Computed values

1. Hf-In-Ga compound Hf$_{2}$InGa [P4/mmm, no. 123]: WC computed band gap 0.00 eV
2. Al$_{5}$P$_{3}$As$_{2}$ [Imm2, no. 44]: HSE06 computed band gap 2.03 eV
3. rhodium arsenide RhAs$_{2}$ [P2$_{1}$/c, no. 14]: HSE06 computed band gap 0.73 eV [measured: optical gap 1.15 eV (300 K, direct)]
4. potassium lanthanum titanium oxide KLaTi$_{2}$O$_{6}$ [C2/m, no. 12], under uniaxial strain of -2% in the [010] direction: CAM-B3LYP+SOC computed band gap 8.16 eV
5. Rh-Cd compound Rh$_{5}$Cd [P4/mmm, no. 123], under uniaxial strain of +2.4% in the [110] direction: HSE06 computed band gap 0.00 eV
6. In-Al-Bi compound InAl$_{2}$Bi$_{3}$ [Imm2, no. 44]: AM05 computed band gap 0.00 eV
7. red ZnP$_{2}$, -2.25% [001] uniaxial strain, lateral dimensions fixed: HSE06 computed band gap 2.10 eV [measured: unstrained ZnP2 (P41212): band gap 2.18 eV (single crystal, 293 K)]
8. Sr$_{4}$GeTe$_{5}$ [I4/mmm, no. 139]: evGW0@r2SCAN computed band gap 1.60 eV
9. Sc-Zn-Ga compound ScZnGa$_{5}$ [P4/mmm, no. 123]: HISS computed band gap 0.00 eV
10. Fr$_{6}$H$_{2}$BrCl$_{3}$ [Cm, no. 8], +3% biaxial strain in (100), no Poisson relaxation: LDA computed band gap 2.19 eV
11. BaCaOS [P63mc]: DD-RSH-CAM computed band gap 5.66 eV
12. thallium cadmium indium chloride TlCdInCl$_{6}$ [P312, no. 149], using the TlHgInCl$_{6}$ cell parameters: DD-r2SCANH computed band gap 6.05 eV
13. barium strontium vanadium oxide Ba$_{2}$SrV$_{2}$O$_{8}$ [R$\bar{3}$m, no. 166]: WC computed band gap 3.70 eV
14. Ca3SiO5 [P-43m]: HSE06 computed band gap 4.93 eV
15. Ba3Sr3As2PBr3 [Cm], +3.6% biaxial strain in the (010) plane: optB88-vdW computed band gap 1.31 eV
16. barium sulfide BaS$_{3}$ [Aea2, no. 41]: r2SCAN computed band gap 1.40 eV [measured: BaS3 (P-421m): band gap 2.51 eV (nanostructure, diffuse reflectance)]
17. Y-Ni-Ga compound YNiGa [P$\bar{6}$m2, no. 187]: HSEsol computed band gap 0.00 eV
18. barium strontium oxide Ba$_{3}$SrO$_{4}$ [Pm$\bar{3}$m, no. 221]: r2SCAN computed band gap 2.51 eV
19. AlBP$_{2}$ [R3m, no. 160], [1$\bar{1}$00]–[0001] shear strain: +3.6%: B3LYP computed band gap 1.73 eV
20. Zn2SeTe [P-4m2]: HSE06 computed band gap 1.96 eV [measured: ZnSe0.5Te0.5 (alloy, F-43m): band gap 2.3 eV]
21. cadmium zinc telluride CdZnTe$_{2}$ [P3m1, no. 156], using the PbZnTe$_{2}$ cell parameters: r2SCAN+rVV10 computed band gap 0.00 eV
22. InZr$_{4}$SiN$_{2}$ [P$\bar{6}$m2, no. 187]: WC computed band gap 0.00 eV
23. MgZnTe2 [P-4m2]: r2SCAN computed band gap 2.23 eV
24. potassium silver yttrium chloride KAg$_{2}$YCl$_{6}$ [R$\bar{3}$, no. 148]: evGW@r2SCAN computed band gap 6.47 eV